Computed values

KAgBr2(10-10) surface in P-3m1, no. 164, thickness t = 7.3 Å by r²SCAN → ionization potential 5.67 eV
InSb3Se3Te3, nanosheet by GGA-PBE (remark: doubtful) → ionization potential 5.31 eV
potassium chloride (KCl), (001) facet, thickness t = 9.3 Å by PBE0@PBE → ionization potential 7.65 eV; vs experimental value: KCl (Fm-3m): ionisation energy 8.6 eV (slow-electron absorption)
lithium thiogallate (LiGaS2) in Pmn21, no. 31, (100) facet, thickness t = 13.3 Å by LDA → ionization potential 6.10 eV
Cd6S3TeSe2(10-10) surface in P31m, no. 157, thickness t = 6.5 Å by r²SCAN → ionization potential 6.04 eV
ordered Ge0.5Si0.5O2(110) surface in C2221, no. 20, thickness t = 10.0 Å by GGA-PBE → ionization potential 8.05 eV
ordered LiGa0.5Al0.5O2(010) surface in C2/m, no. 12, thickness t = 5.7 Å by r2SCAN+rVV10 → ionization potential 6.46 eV
InGa2P3 in I-4m2, (100) surface, 7.9 Å film by HSE06@PBE → ionization potential 5.63 eV
HgZrS3 in R-3c, (11-20) surface, 13.2 Å film by GGA-PBEsol → ionization potential 6.17 eV
GeBiSbTe4 in R3m, no. 160, nanosheet, 1L by rev-vdW-DF2 (remark: doubtful) → ionization potential 5.37 eV
ScGaAlN3(11-20) surface in P3m1, no. 156, thickness t = 9.7 Å by GGA-PBEsol → ionization potential 4.61 eV
BiSi2NbO8(100) surface in I-4m2, no. 119, thickness t = 3.4 Å by GGA-PBEsol → ionization potential 6.48 eV
BaCa2As2(100) surface in Cmc21, no. 36, thickness t = 6.9 Å by HSE06@PBE → ionization potential 3.74 eV
Pb3S2Se(11-20) surface in P-3m1, no. 164, thickness t = 4.2 Å by GGA-PBE → ionization potential 4.72 eV
calcium nitride bromide (Ca2NBr) in R-3m, no. 166, (11-20) facet, thickness t = 5.5 Å by PBE+D4 → ionization potential 2.89 eV
CdCl2 in R-3m, sheet, 2 layers by LDA → ionization potential 8.12 eV